First-principles data

formula	space group	experiment	functional	volume [Å³ per atom]
PbSn₃O₄	Pmm2	-	PET-OMAD-S+D3(BJ) (machine-learned potential)	16.5
MnBi₂Se₂Te₂	R-3m	-	DFT-LDA	27.2
Ta₂VNbO₁₀	Amm2	-	PET-OMat-S (machine-learned potential)	17.0
ordered In₀.₅Sc₀.₅N	Cm	-	GGA-PBEsol	14.7
Ga₂AlAs₃	Imm2	-	GGA-PBE	23.7
ZrNb3	Cmmm	-	MACE-MPA-0 (machine-learned potential)	19.3
NaSc₃HgSb₃As	R3m	-	PET-OMat-S (machine-learned potential)	32.1
B1 YN	-	volume 14.50 Å³/atom (diffraction)	GGA-PBE	14.7
RbHInBP2O9	P-1	-	SevenNet-l3i5 (machine-learned potential)	13.0
BeAlB	F-43m	-	GGA-PBEsol	10.1
CdHgGa₂Al₂Te₈	C2	-	SevenNet-0 (machine-learned potential)	33.6
ordered Sc₀.₆Ga₀.₄N	Immm	-	PET-OMat-S (machine-learned potential)	10.9
In3BNP3	Amm2	-	GGA-PBE	19.6
Hf2ZrNb2S10	Cm	-	PBE+D3(BJ)	20.2
CoAg	P4/mmm	-	EAM (force field)	14.3
Sn5SiGe6	P31m	-	GGA-PBE	28.4
beta-AgLi	Pm-3m	volume 15.90 Å³/atom (diffraction)	AM05	15.0
GeSi₄C	Cm	-	GGA-PBE	17.0
ordered P₂Se₂.₅S₀.₅	Cm	-	r2SCAN+D4	22.4
SnHf2TiO8	P3m1	-	GGA-PBE	28.4
monoclinic CoGe	C2/m	-	MACE-MPA-0 (machine-learned potential)	13.2
NbWSi₄	P2₁/m	-	GGA-PBEsol	13.9
HfTaSi₂	R-3m	-	PET-OMat-S (machine-learned potential)	18.0
ScTaB₂	Pmn2₁	-	GGA-PBEsol	11.9
In₂GaAlO₆	R3	-	GGA-PBEsol	10.9
Sc₂AlN₃	I4/mmm	-	GGA-PBE	10.6
In4Te2SeS	Cm	-	rev-vdW-DF2	32.2
rutile VO₂	-	volume 9.77 Å³/atom (diffraction)	DFT-LDA	9.3
ZnCd₂Se₂Te	P3m1	-	MACE-MPA-0 (machine-learned potential)	30.0
Ta₃C₂N	R32	-	MACE-MPA-0 (machine-learned potential)	11.4
ordered PbSe₀.₅Te₀.₅	R-3m	-	DFT-LDA	30.5
Na₄Ta₂NbBiO₁₂	I4/mmm	-	MACE-MPA-0 (machine-learned potential)	13.2